compound; space group; system; theory; remark; result; measured
Mg3Hg2Te5; #160; -; DFT (LDA); -; harmonic average of the effective mass of holes over crystal directions 0.125 mₑ; -
LiNi2Sb; #225; -; DFT-HSE06; -; calculated electronic band gap 0.00 eV; -
Ba2SnGe; #38; +0.75% (001) biaxial strain; DFT-HSE06; -; cell volume per atom 36.9 Å³/atom; -
NaLi3Sr2S4; #8; using the NaLi3Sr2Se4 cell parameters; DFT-r2SCAN; -; "average distance from each atom to its closest neighbor 2.703 Å; mean distance between the S site and its first-shell neighbors 2.857 Å"; -
La2ZnNiSb2; #187; -; DFT-PBEsol; -; E_form -0.79 eV/atom; -
magnesium metasilicate post-perovskite; -; +1.12% shear, axes [010] and [100]; PBEsol+D3(BJ); -; calculated electronic band gap 5.05 eV; unstrained MgSiO3 (enstatite, Pbca): band gap 8.8 eV (300 K, normal-incidence specular reflectance)
RhPt; #141; -; DFT-r2SCAN; -; "N(E) within ~0.2 eV of EF 1.656 states/eV per atom; Fermi-surface average of vF 3.796 10⁵ m/s"; -
TiCo2ZnGe2; P-3m1; on the lattice of ScCo2ZnGe2; TPSS; -; N(E) within ~0.2 eV of EF 0.804 states/eV per atom; -
Ge5S2Se6Te2; P3m1; -; r2SCAN+rVV10; -; E_form -0.13 eV/atom; -
Cd5Se3Te2; #44; +1.6% (010) biaxial strain; DFT-r2SCAN; -; cell volume per atom 31.8 Å³/atom; -
IrGe2; #58; -; DFT-HSE06; -; min. optical phonon freq. at Γ (imag. as negative) 66.90 1/cm; -
silver zinc tin sulfide (Ag2ZnSnS4); #82; -; LC-ωPBE; without LO-TO splitting; maximum zone-center phonon frequency (no LO-TO splitting) 384 1/cm; -
Ba2HfS2Se2; #139; +2.4% biaxial (001) strain at constant perpendicular cell length; SG4; -; calculated electronic band gap 0.54 eV; -
MgZn3O4; #65; -; DFT-HSE06; -; calculated direct gap Eg,dir 3.124 eV; Mg0.25Zn0.75O (alloy, wurtzite, P63mc): band gap 3.8 eV (film, 300 K, optical absorption)
Sn7Ge6Si3; #6; -; DFT (LDA); -; E_form 0.09 eV/atom; -
Si2Sb2TeSe5; #1; pressurized to 3 GPa; HSE06+D3(BJ); -; calculated direct gap Eg,dir 0.661 eV; -